DFT results

Ca$_{8}$Ni$_{3}$Pt (space group Pm, no. 6), -2.4% strain along the [001] axis, no transverse cell relaxation
functional: DFT (r2SCAN)
calculated energy band gap: 0.00 eV

Sn2SeTe (space group Cm), on the lattice of Pb2SeTe
functional: hybrid DFT (HSE06)
calculated energy band gap: 0.91 eV

Fe$_{2}$Co$_{7}$Ni$_{3}$ (space group Cm, no. 8)
functional: DFT (r2SCAN)
calculated energy band gap: 0.00 eV

GeSe2 (space group I-42d), +2.4% biaxial strain in the (001) plane
functional: GW (G₀W₀@HSE06)
calculated energy band gap: 3.37 eV
measured: unstrained GeSe2 (amorphous): optical gap 2.18 eV (298 K, Tauc gap)

O3-type NaCoO$_{2}$
functional: WC
calculated energy band gap: 0.91 eV

InGa$_{4}$AlP$_{6}$ (space group Pmm2, no. 25), +2% uniaxial deformation along [001]
functional: DFT (r2SCAN)
calculated energy band gap: 1.74 eV

Mg$_{4}$Co$_{8}$Al$_{3}$Si (space group Pm-3m, no. 221), at the lattice parameters of Mg$_{4}$Rh$_{8}$Al$_{3}$Si
functional: DFT (PBEsol)
calculated energy band gap: 0.00 eV

Au$_{2}$MoO$_{4}$ (space group Fd-3m, no. 227)
functional: PBE0
calculated energy band gap: 2.70 eV

SnO (space group Pmn2$_{1}$, no. 31)
functional: rev-vdW-DF2
calculated energy band gap: 1.45 eV
measured: SnO (P4/nmm): band gap 0.7 eV

NbTa$_{8}$ (space group I4/mmm, no. 139), at the lattice parameters of NbW$_{8}$
functional: DFT (PBEsol)
calculated energy band gap: 0.00 eV

Fe$_{4}$InGaN$_{2}$ (space group P-6m2, no. 187)
functional: hybrid DFT (HSE06)
calculated energy band gap: 0.00 eV

Hf$_{2}$ZrSe$_{6}$ (space group R-3, no. 148)
functional: CAM-B3LYP
calculated energy band gap: 3.65 eV

HfTa$_{2}$Pt$_{2}$S$_{10}$ (space group C2/m, no. 12), ε$_{biax}$ = +1.5% in the (001) plane
functional: BEEF-vdW
calculated energy band gap: 0.00 eV

Fe3Pt12Al (space group P4/mmm), +1.5% biaxial strain in the (001) plane
functional: DFT (PBEsol)
calculated energy band gap: 0.00 eV

TaNbVWTe$_{8}$ (space group Cm, no. 8)
functional: hybrid DFT (HSE06)
calculated energy band gap: 0.00 eV

B1 InAs, pressure: 4 GPa
functional: MS1
calculated energy band gap: 0.00 eV
measured: InAs (zinc blende, F-43m) at ambient pressure: band gap 0.42 eV